Computed values

Within SevenNet-l3i5+D3(BJ) (machine-learned potential), rhombohedral S in R-3 (at 1 GPa) (remark: doubtful: it relaxed to a cell whose proportions differ from the given one's by over 8%) is found to have a volume of 20.4 Å³ per atom. Experimentally, S (R-3) at ambient pressure has a volume of 24.10 Å³/atom (diffraction).
Ba4Pb2BiAsSb2 in Pm was studied in PBEsol, where its volume equals 39.4 Å³ per atom.
Within PBEsol, BaSrTa2O6 in P4/mmm is found to have a volume of 13.2 Å³ per atom.
AgNi<sub>5</sub> in #123 was studied in r²SCAN, where its volume equals 11.7 Å³ per atom.
ordered Mg<sub>0.25</sub>Cd<sub>0.75</sub>O in #65 was studied in PBEsol, where its volume equals 12.1 Å³ per atom.
TaBiO5 in P4/n was studied in MACE-MPA-0 (machine-learned potential), where its volume equals 15.4 Å³ per atom.
Ti2W in I4/mmm was studied in r²SCAN, where its volume equals 16.6 Å³ per atom.
Within r²SCAN, Al<sub>6</sub>GaP<sub>7</sub> in #119 is found to have a volume of 20.5 Å³ per atom.
VSrNO<sub>2</sub> in #46 was studied in PET-OMAD-S (machine-learned potential) (remark: doubtful: it relaxed to a cell whose proportions differ from the given one's by over 8%), where its volume equals 11.1 Å³ per atom.
ZnNa<sub>2</sub>GeS<sub>3</sub>Te in #8 was studied in r2SCAN+SOC, where its volume equals 24.1 Å³ per atom.
In3Al2N5 in I-4m2 was studied in HSE06, where its volume equals 13.2 Å³ per atom.
Within r²SCAN, CuGe<sub>2</sub>As<sub>3</sub> in #44 is found to have a volume of 22.0 Å³ per atom.
Within HSE06, CaFeBiHfO6 in R3 (remark: not the ground state) is found to have a volume of 13.3 Å³ per atom.
Zn<sub>2</sub>Ge in #225 was studied in MS-B86bl, where its volume equals 17.9 Å³ per atom.
Ga<sub>2</sub>InBP<sub>4</sub> in #6 was studied in PBEsol, where its volume equals 19.0 Å³ per atom.
AgCaO<sub>2</sub> in #12 was studied in MACE-MPA-0 (machine-learned potential) (remark: doubtful), where its volume equals 13.8 Å³ per atom.
ordered Mg<sub>0.5</sub>Cd<sub>0.5</sub>O in #166 (biaxially strained by -1% in the (0001) plane) was studied in HSE06, where its volume equals 11.1 Å³ per atom.
Within mBEEF, AuLaSeTe in #166 is found to have a volume of 31.6 Å³ per atom.
Within EAM (force field), Ta2W3Ti2 in R-3m is found to have a volume of 16.9 Å³ per atom.
Zn<sub>4</sub>AuZr in #191 was studied in SevenNet-0 (machine-learned potential), where its volume equals 16.5 Å³ per atom.
Sr2PN in Cm was studied in PBEsol, where its volume equals 25.5 Å³ per atom.
Al<sub>3</sub>In<sub>3</sub>As<sub>2</sub>Sb<sub>4</sub> in #156 was studied in MS0, where its volume equals 30.1 Å³ per atom.
Within TM, In<sub>2</sub>ScYN<sub>4</sub> in #10 (biaxially strained by +2.4% in the (001) plane) is found to have a volume of 13.3 Å³ per atom.
half-Heusler HfPtGe in F-43m (+1.6% biaxial strain in the (111) plane) was studied in PBEsol, where its volume equals 19.4 Å³ per atom.